Computed values

According to HSE06, GaBe$_{2}$CuS$_{4}$ in I-42m has a calculated band gap of 3.40 eV.
At the HSE06 level, Zn$_{4}$MgO$_{5}$ in P3m1 shows a calculated band gap of 2.75 eV. In experiments on Zn0.8Mg0.2O (alloy, wurtzite, P63mc), the optical gap is 3.75 eV (film, 300 K, nominal composition, Mg fraction 0.1725 by EDX, Tauc plot of absorption).
According to an optimally tuned hybrid with spin-orbit coupling, Au$_{2}$Sr$_{4}$BaO$_{8}$ in I4/mmm has a calculated band gap of 3.50 eV.
According to HSE06, MnAg$_{16}$Ge$_{7}$O$_{24}$ in P1 has a calculated band gap of 1.46 eV.
At the HSE06 level, B3 MgTe shows a calculated band gap of 3.27 eV. Experimentally, it has a band gap of 3.6 eV.
At the r2SCAN level, Co$_{3}$ZrB$_{2}$ in P6/mmm shows a calculated band gap of 0.00 eV.
According to HSE06, V$_{24}$Bi$_{7}$LuO$_{72}$ in C2 has a calculated band gap of 3.89 eV.
At the r2SCAN level, Y6Ag5Tl in Cmmm shows a calculated band gap of 0.00 eV.
At the HSE06 level, TiYSbO$_{6}$ in Pna2$_{1}$ shows a calculated band gap of 4.43 eV.
At the HSE06 level, beta-NaFeO2-type SnMgN$_{2}$ shows a calculated band gap of 2.30 eV. Measurements on SnMgN2 (alloy, Fm-3m) find a band gap of 2.3 eV.
At the HSE06 level, Ta$_{3}$Pb$_{5}$O$_{12}$F in P6$_{3}$/m shows a calculated band gap of 4.50 eV.
At the HSE06 level, VInCl$_{3}$ in P6$_{3}$cm shows a calculated band gap of 3.36 eV.
According to r2SCAN, Ti$_{4}$C$_{3}$ in Cmmm has a calculated band gap of 0.00 eV.
At the HSE06 level, CsZn4P3 in P4/mmm shows a calculated band gap of 0.89 eV.
At the r2SCAN level, LiHf2Al5 in Pbam shows a calculated band gap of 0.00 eV.
At the HSE06 level, Al$_{2}$Zn$_{2}$S$_{5}$ in P2$_{1}$ shows a calculated band gap of 4.23 eV.
At the HSE06 level, SrSi$_{7}$N$_{10}$ in Pc shows a calculated band gap of 5.35 eV.
According to r2SCAN, Ti$_{4}$CsS$_{8}$ in R-3m has a calculated band gap of 0.00 eV.
According to HSE06, Ga$_{8}$In$_{7}$VSb$_{16}$ in I-42m has a calculated band gap of 0.88 eV.
At the HSEsol level, double perovskite UNiSr$_{2}$O$_{6}$ shows a calculated band gap of 3.26 eV.
According to r2SCAN+rVV10, AlY$_{3}$O$_{6}$ in Cmc2$_{1}$ has a calculated band gap of 5.05 eV.
At the r2SCAN level, Bi$_{8}$PtPd$_{8}$Y$_{7}$ in R3m shows a calculated band gap of 0.00 eV.
At the HSE06 level, Mg2CdZn2Se5 in C2 shows a calculated band gap of 2.71 eV.
According to HSEsol, Pb$_{2}$Ca$_{5}$SbBr$_{16}$ in P1 has a calculated band gap of 1.58 eV.